Computed values

beta2-Na2ThF6
functional: DFT-r2SCAN
r2SCAN electronic dielectric constant: 2.25

RbCdHfTaO6 in P21/m, no. 11
functional: DFT-r2SCAN
magnetic moment per atom: 0.0 μB per atom

MnVSe2 in R-3m, no. 166
functional: DFT-r2SCAN
atomic volume: 19 Å^3/atom

SrSiOS2 in P212121, no. 19
functional: DFT-r2SCAN
atomic volume: 21 Å^3/atom

CeCu2Al5 in Immm, no. 71
functional: DFT-r2SCAN
remark: the magnetic order is undecided
largest atomic magnetic moment: 0.93 μ_B
μ_0M_s: 0.00 T
absolute DOS spin polarization at E_F: 0.0 %
energy of the lowest non-ferromagnetic order relative to the ferromagnetic state: -2 meV per magnetic atom

NbTc2Sb in Fm-3m, no. 225
functional: r2SCAN+rVV10
formation energy: -0.3 eV atom⁻¹

TaCr2B4P in P-6m2, no. 187
functional: DFT-r2SCAN
largest atomic magnetic moment: 1.96 μ_B
μ_0M_s: 0.00 T
absolute DOS spin polarization at E_F: 0.0 %
energy of the lowest non-ferromagnetic order relative to the ferromagnetic state: -50 meV per magnetic atom

antiperovskite Co3ZnN
functional: DFT-r2SCAN
magnetic moment per atom: 0.7 μB per atom

B2 ZrPt
functional: DFT-PBE
atomic volume: 19 Å^3/atom
lab value: volume = 18.13 Å³/atom (diffraction)

Co2MnCrO6(OH)2 in P1
functional: DFT-r2SCAN
largest atomic magnetic moment: 2.43 μ_B
μ_0M_s: 0.00 T
energy of the lowest non-ferromagnetic order relative to the ferromagnetic state: -4 meV per magnetic atom

Mo3Se4 in P63/m, no. 176
functional: DFT-r2SCAN
formation energy: -0.5 eV atom⁻¹

Sr3CrO5 in P63mc, no. 186
functional: r2SCAN+U
mass per unit volume: 4.37 g/cm³
energy above the convex hull of competing phases: 30 meV atom⁻¹

HfTi4Nb2Ga2 in I4/mmm
functional: DFT-r2SCAN
mass per unit volume: 7.43 g/cm³
cohesive energy E_c: 5.09 eV atom⁻¹
electronic density of states at the Fermi level N(E_F): 1.064 per eV per atom

AgAuF8 in C2, no. 5
functional: DFT-PBE
atomic volume: 16 Å^3/atom

BaMgI4 in P4/nbm, no. 125
functional: r2SCAN+rVV10
atomic volume: 43 Å^3/atom

VOCl2 in C2/c, no. 15
functional: r2SCAN+rVV10
magnetic moment per atom: 0.0 μB per atom

antifluorite Li2O
functional: DFT-r2SCAN
bulk elastic modulus: 87 GPa
lab value: bulk modulus = 82 GPa (300 K, from elastic constants by inelastic neutron scattering)

MgGa2Te4 in I-42m, no. 121
functional: r2SCAN+rVV10
magnetic moment per atom: 0.0 μB per atom

La2CCl2 in P-3m1, no. 164
functional: DFT-PBE
atomic volume: 29 Å^3/atom

Sr2WO4F2 in P-1
functional: DFT-HSE06
calculated smallest direct band-gap energy E_g,dir: 6.51 eV

LuHgSe2Cl in C2/m, no. 12
functional: DFT-PBE
formation energy: -1.3 eV atom⁻¹

KNiCrF6 in Imma, no. 74
functional: r2SCAN+U+rVV10
magnetic moment per atom: 0.1 μB per atom

orthorhombic YFeO3 in Pnma
functional: r2SCAN+rVV10
formation energy: -2.9 eV atom⁻¹

CrOs4 in P63/mmc, no. 194
functional: DFT-r2SCAN
formation energy: 0.1 eV atom⁻¹

Li2MgSi in P63mc, no. 186
functional: DFT-r2SCAN
formation energy: -0.3 eV atom⁻¹

InTe in I4/mcm, no. 140
functional: DFT-r2SCAN
formation energy: -0.1 eV atom⁻¹

Ag2BiCu2Pd2O8 in Fmmm
functional: DFT-r2SCAN
largest atomic magnetic moment: 0.51 μ_B
μ_0M_s: 0.12 T
absolute DOS spin polarization at E_F: 16 %
energy of the lowest non-ferromagnetic order relative to the ferromagnetic state: 17.9 meV per magnetic atom

LuCoO3 perovskite in Pnma
functional: DFT-r2SCAN
atomic volume: 10 Å^3/atom
lab value: volume = 10.01 Å³/atom (diffraction)

CsMnFeS3 in C2221, no. 20
functional: DFT-PBE
magnetic moment per atom: 0.0 μB per atom

CeB4C2 in I4/mmm
functional: DFT-PBE
largest atomic magnetic moment: 0.26 μ_B
μ_0M_s: 0.05 T
absolute DOS spin polarization at E_F: 72 %
energy of the lowest non-ferromagnetic order relative to the ferromagnetic state: 3 meV per magnetic atom

Re2O7 in C2/m, no. 12
functional: r2SCAN+rVV10
formation energy: -1.6 eV atom⁻¹
lab value: Re2O7 (P212121): formation enthalpy = -296.7 kcal/mol (298 K, recommended mean of two measurements)

(Se5S3)(Br2)2 in Cm, no. 8
functional: DFT-HSE06
calculated smallest direct band-gap energy E_g,dir: 2.75 eV